At the DFT (PBEsol) level, Sr3HfTi2O9 in P-3m1 (-3% biaxial strain in the (0001) plane) shows an average volume per atom of 12 Å^3/atom.

At the DFT (LDA) level, NbNiSi in F-43m, #216 shows an average volume per atom of 14 Å^3/atom.

According to DFT (PBEsol), hexagonal potassium antimonide has an average volume per atom of 42 Å^3/atom. In the lab, it shows a volume of 42.02 Å³/atom (diffraction).

At the DFT (PBE) level, Ta3NbO10 in Pm, #6 shows an average volume per atom of 14 Å^3/atom.

According to r2SCAN+D3(BJ), Cu3Au-type La3In has an average volume per atom of 32 Å^3/atom. Measurements on La3In (Pm-3m) find a volume of 32.88 Å³/atom (diffraction).

According to PBE+D3, Ag2CuSn in Pmm2, #25 ((010) plane strained biaxially by +3%) has an average volume per atom of 18 Å^3/atom.

According to DFT (PBEsol), MnFe3 in Pmm2, #25 has an average volume per atom of 10 Å^3/atom.

At the DFT (PBEsol) level, PtNiGe2 in Pmc2_1, #26 (-1% [001] uniaxial strain) shows an average volume per atom of 15 Å^3/atom.